First-principles data

Crystal & Symmetry & Case & Functional & Result & experimental value \\
\hline
TiNbSiGe & Pmm2, orthorhombic & - & DFT (r2SCAN) & formation energy -0.42 eV/atom & - \\
WMo6C7 & P-6m2, hexagonal & (11-20)-plane biaxial strain: -0.8% & DFT-PBEsol & density of states within about 0.4 eV of the Fermi level 0.213 states/eV per atom; energy relative to the unstrained cell 3.420 meV/atom; mean in-plane stress, positive in tension -6.739 GPa & - \\
VWO5 & I4mm, tetragonal & under 9 GPa & r2SCAN+SOC & density of states within about 0.2 eV of the Fermi level 0.290 states/eV per atom & - \\
ordered Hf0.5Zr0.5Nb2 & F-43m, cubic & - & PET-OMat-S (machine-learned potential) & volume 20.2 Å³/atom & - \\
RuMoN2 & P-3m1, trigonal & - & rSCAN & density of states within about 0.2 eV of the Fermi level 0.794 states/eV per atom; mean Fermi velocity 3.762 10⁵ m/s & - \\
PdIrGe & P63/mmc, hexagonal & under 8 GPa & PET-MAD-S 1.6 (machine-learned potential) & volume 14.0 Å³/atom & - \\
MgZnNI & R3m, rhombohedral & - & DFT-PBE & lattice constant a 3.521 Å; lattice constant c 19.59 Å; density 5.461 g/cm³; mean distance to the nearest neighbour 2.410 Å; shortest distance from Zn to its first shell of neighbours 2.186 Å; longest distance from Zn to its first shell of neighbours 2.186 Å & - \\
CdAlGaS4 & I-4, tetragonal & (110)-plane biaxial strain: -2% & mBJ & mean electron effective mass 0.32 m_e & - \\
ordered InP0.25As0.5Sb0.25 & Pmm2, orthorhombic & - & hybrid DFT (HSE06) & calculated smallest direct gap 0.338 eV & - \\
ordered Ga0.6Al0.4P & Cm, monoclinic & uniaxial [100] strain of -3%, laterally clamped & GFN1-xTB (tight binding) & energy relative to the unstrained cell 8.695 meV/atom; uniaxial stress, positive in tension -4.337 GPa & - \\
Eu3ReB7 & Cmcm, orthorhombic & - & PBE+U & lattice constant a 3.508 Å; lattice constant b 16.66 Å; lattice constant c 9.692 Å & - \\
cubic BaTiO3 & Pm-3m, cubic & (001)-plane biaxial strain: -2% & rigid-ion Morse (force field) & volume 12.6 Å³/atom & unstrained BaTiO3 (Pm-3m): volume = 12.86 Å³/atom (diffraction) \\
CoNiAl & F-43m, cubic & - & LAK & density of states within about 0.2 eV of the Fermi level 1.147 states/eV per atom; mean Fermi velocity 2.840 10⁵ m/s; spin polarisation near the Fermi level -66.22 %; largest spin moment on one atom 2.035 μB & - \\
brucite-type H2NiO2 & - & P-3m1 before relaxation & rev-vdW-DF2 & shear modulus (Hill average) 41.29 GPa; Young's modulus (Hill average) 102.3 GPa; elastic constant C11 172.6 GPa; elastic constant C12 70.66 GPa; elastic constant C13 28.79 GPa; elastic constant C33 67.83 GPa & - \\
ThAu2Al2 & P4/nmm, tetragonal & - & DFT (r2SCAN) & calculated band gap 0.00 eV & - \\
Sn3GeS2Se6 & P-3m1 & +1.6% biaxial strain in the (0001) plane & DFT-PBE & calculated band gap 0.00 eV & - \\